{"compound": "SnGe2Si5", "space_group": "#156", "method": "r2SCAN", "volume [Å³/atom]": 22}
{"compound": "hexagonal close-packed Pd", "system": "external pressure of 6 GPa", "method": "SevenNet-0 (machine-learned potential)", "volume [Å³/atom]": 15, "measured": "Pd (Fm-3m) at ambient pressure: volume = 14.75 Å³/atom (diffraction)"}
{"compound": "In2Sc3Al3N8", "space_group": "#8", "method": "SevenNet-0 (machine-learned potential)", "volume [Å³/atom]": 13}
{"compound": "AuMnC2O6", "space_group": "#148", "system": "external pressure of 5 GPa", "method": "LDA", "volume [Å³/atom]": 10}
{"compound": "BaPbZrNbO6", "space_group": "#99", "system": "external pressure of 5 GPa", "method": "PET-MAD-S 1.6 (machine-learned potential)", "volume [Å³/atom]": 14}
{"compound": "GeHfO4", "space_group": "#14", "method": "MACE-MPA-0 (machine-learned potential)", "volume [Å³/atom]": 11, "measured": "GeHfO4 (I41/a): volume = 10.34 Å³/atom (diffraction)"}
{"compound": "SnCuO2", "space_group": "#99", "method": "rVV10", "volume [Å³/atom]": 16}
{"compound": "TiTaMo6", "space_group": "#123", "system": "external pressure of 3 GPa", "method": "rSCAN", "volume [Å³/atom]": 16}
{"compound": "InAuO", "space_group": "#67", "method": "PET-OMat-S (machine-learned potential)", "volume [Å³/atom]": 22}
{"compound": "TiGeSi2N4O2", "space_group": "#1", "method": "MACE-MPA-0 (machine-learned potential)", "volume [Å³/atom]": 13}
{"compound": "B3 AlP", "method": "PBE", "volume [Å³/atom]": 21}
{"compound": "TaIr2WO8", "space_group": "#35", "method": "r2SCAN", "volume [Å³/atom]": 11}